rhombohedral chromium tribromide
functional: hybrid DFT (HSE06)
theoretical largest energy gap near the Fermi level: 2.908 eV
theoretical energy gap between occupied and unoccupied states: 2.908 eV
maximum local spin moment: 3.067 Bohr magnetons
expt.: optical gap 1.48 eV (1.6 K, photoluminescence), ordered moment 2.83 μB (rhombohedral BiI3 type, for Cr, polarized neutron diffraction)

hexagonal lithium iodide, Br_I center, 1/18 substitution
functional: B3LYP
theoretical largest energy gap near the Fermi level: 5.824 eV
theoretical energy gap between occupied and unoccupied states: 5.824 eV
expt.: LiI (P63mc): optical gap 6.12 eV (film, exciton spectrum)

alpha-silicon nitride, neutral V_N center (site 2 of 4), 28-atom supercell
functional: LAK
theoretical largest energy gap near the Fermi level: 2.618 eV
theoretical energy gap between occupied and unoccupied states: 0.000 eV
expt.: undoped Si3N4 (P31c): optical gap 5.6 eV (powder, diffuse reflectance edge)

AlGaN₂ [P3m1], neutral N_Al center, 36-atom supercell
functional: HSE06@PBE
theoretical largest energy gap near the Fermi level: 2.072 eV
theoretical energy gap between occupied and unoccupied states: 2.072 eV

InGaAl4P4As2 [C2]
functional: PBEsol+D3(BJ)
theoretical largest energy gap near the Fermi level: 1.327 eV
theoretical energy gap between occupied and unoccupied states: 1.327 eV

zirconium titanate [Pmc2₁], neutral V_O center (next to 1 Ti and 2 Zr), 24-atom supercell
functional: PBE0
theoretical largest energy gap near the Fermi level: 2.729 eV
theoretical energy gap between occupied and unoccupied states: 2.333 eV
expt.: undoped ZrTiO4 (alloy, Pbcn): band gap 3.65 eV (diffuse reflectance at room temperature)

WMoS₃Se, 2D form
functional: DFT (r2SCAN)
theoretical largest energy gap near the Fermi level: 1.757 eV
theoretical energy gap between occupied and unoccupied states: 1.757 eV

Zn₃CdTe₂Se₂ [Cmm2], Sb_Cd center, 1/4 substitution
functional: AM05
theoretical largest energy gap near the Fermi level: 0.947 eV
theoretical energy gap between occupied and unoccupied states: 0.000 eV

rutile-type silica
functional: HSE06@PBE
theoretical largest energy gap near the Fermi level: 7.150 eV
theoretical energy gap between occupied and unoccupied states: 7.150 eV
expt.: optical gap 8.75 eV (single crystal, 290 K, optical absorption threshold)

calcium zirconate [P3m1], with +2% equibiaxial strain parallel to (0001) in the ordered crystal's frame
functional: DFT (PBE)
theoretical largest energy gap near the Fermi level: 3.572 eV
theoretical energy gap between occupied and unoccupied states: 3.572 eV

HZO [P-4m2], neutral Zrᵢ center, 24-atom supercell
functional: hybrid DFT (HSE06)
theoretical largest energy gap near the Fermi level: 2.835 eV
theoretical energy gap between occupied and unoccupied states: 1.654 eV

TiGeO₄ [C2/c], Zr_Ti center, 1/4 substitution
functional: PBE0
theoretical largest energy gap near the Fermi level: 5.045 eV
theoretical energy gap between occupied and unoccupied states: 5.045 eV

orthorhombic BaI2 [Pnma], Se substituting for I (3-fold site), 12.5% Se
functional: PW91
theoretical largest energy gap near the Fermi level: 2.197 eV
theoretical energy gap between occupied and unoccupied states: 0.706 eV

GeSi₅N₈ [Pm]
functional: mBJ
theoretical largest energy gap near the Fermi level: 5.459 eV
theoretical energy gap between occupied and unoccupied states: 5.459 eV

In2GaAl3N6 [Cm], C substituting for N (next to 3 Al and 1 In), 1 in 18
functional: HSE06@PBE
theoretical largest energy gap near the Fermi level: 1.514 eV
total magnetic moment per cell: 1 Bohr magnetons
maximum local spin moment: 0.160 Bohr magnetons

WMoO₆ [P4/n]
functional: HSE06@PBE
theoretical largest energy gap near the Fermi level: 2.454 eV
theoretical energy gap between occupied and unoccupied states: 2.454 eV